First-principles data

At the HSE06 level, calcite-type vanadium borate (R-3c, no. 167) shows a theoretical least direct gap of 2.90 eV.
According to r2SCAN, lithium nickel oxide (C2/m, no. 12) has a theoretical least direct gap of 0.82 eV. In experiments on LiNiO2 (R-3m), the band gap is 0.4 eV (powder).
According to HSE06, Cu₂ZnSiSe₃S (P1, no. 1) has a theoretical least direct gap of 2.15 eV.
According to HSE06, Ga₂AlAsSe₃ (Cm, no. 8) has a theoretical least direct gap of 1.48 eV and a theoretical band gap with spin-orbit coupling of 1.37 eV.
At the HSE06 level, pyrochlore bismuth zirconate shows a theoretical least direct gap of 4.04 eV, a density of 7.74 g/cm³ and an energy above competing phases of 78 meV/atom. Experiment gives Bi2Zr2O7 (defect fluorite, Fm-3m) a band gap of 2.27 eV (powder, UV-Vis-NIR diffuse reflectance).
At the r2SCANh level, Rb₃AsS₃ (P2₁3, no. 198) shows a theoretical least direct gap of 3.53 eV, a theoretical band gap with spin-orbit coupling of 3.50 eV, a density of 3.03 g/cm³ and an energy above competing phases of -68 meV/atom.
According to HSE06, ordered Cs₀.₅K₀.₅OH (I4/mcm, no. 140) has a theoretical least direct gap of 5.47 eV.
At the HSE06 level, Na₂Sr(SO₄)₂ (R-3m, no. 166) shows a theoretical least direct gap of 7.40 eV.
According to HSE06, usovite (Ba₂CaMgAl₂F₁₄) has a theoretical least direct gap of 9.75 eV.
According to HSE06, AgAsO₂ (P2₁, no. 4) has a theoretical least direct gap of 3.99 eV.
According to HSE06, ordered PbTe₀.₅Se₀.₅ (R-3m, no. 166) has a theoretical least direct gap of 0.94 eV. In experiments on PbTe0.5Se0.5 (alloy, Fm-3m), the band gap is 0.3 eV (300 K, optical gap).
According to HSE06, In2Si2O7 (C2/m) has a theoretical least direct gap of 4.79 eV.
At the HSE06 level, CuGe2P3 (Cc) shows a theoretical least direct gap of 1.09 eV. In the lab, CuGe2P3 (E1, F-43m) shows an optical gap of 0.9 eV (powder, 300 K, diffuse reflection).
At the HSE06 level, GaSiO₃ (P-31m, no. 162) shows a theoretical least direct gap of 5.44 eV and a theoretical band gap with spin-orbit coupling of 5.44 eV.
According to HSE06, NaYMnWO₆ (P2₁, no. 4) has a theoretical least direct gap of 3.27 eV and a theoretical band gap with spin-orbit coupling of 3.18 eV.
At the HSE06 level, CuMgInTe₃ (I-42d, no. 122) shows a theoretical least direct gap of 1.49 eV and a theoretical band gap with spin-orbit coupling of 1.25 eV.